DFT results

| Compound | Space group | System | lab value | Method | Remark | Result |
|---|---|---|---|---|---|---|
| PtSSe | No. 164 | neutral point defect H(i), 24-site supercell | - | rVV10 | - | mean density of states in a window of roughly ±0.4 eV centred on EF 0.233 states/eV per atom |
| TiMoS3Se | No. 156 | - | - | rev-vdW-DF2 | - | unit-cell parameter a 3.274 Å; c 24.59 Å |
| Ge3Si3N8 | P-6 | neutral Ge vacancy, 28-atom cell | - | r²SCAN | - | mean radial shift ⟨Δr⟩ of the defect's first neighbours (negative if inward) 0.059 Å; maximum host-atom displacement 0.224 Å |
| vulcanite cupric telluride | - | - | formation enthalpy = -23.5 kJ/mol (give or take 0.016, at 298 K, from the electromotive force of cells) | MACE-MPA-0 (machine-learned potential) | doubtful: it includes the strain energy of another functional's geometry | E_form -0.08 eV per atom |
| TeSeO6 | No. 5 | - | - | PET-OMAD-S+D3(BJ) (machine-learned potential) | - | volume 12.9 Å³ per atom |
| CsLaNF | R3m | - | - | PET-MAD-S 1.6+D3(BJ) (machine-learned potential) | - | arithmetic mean of the Voigt and Reuss shear moduli 25.84 GPa; Young's modulus E in the Hill approximation 66.70 GPa; elastic tensor component C11 109.8 GPa; elastic tensor component C12 40.40 GPa; elastic tensor component C13 29.49 GPa; elastic tensor component C33 72.27 GPa |
| InBAs2 | No. 160 | (11-20) slab, film 7.6 angstroms in thickness | - | GGA-PBEsol | - | conduction band minimum below the vacuum level 4.35 eV |
| thorium digermanide | No. 65 | (100) slab, film 4.0 angstroms in thickness | - | r²SCAN | - | mean density of states in a window of roughly ±0.2 eV centred on EF 0.948 states/eV per atom |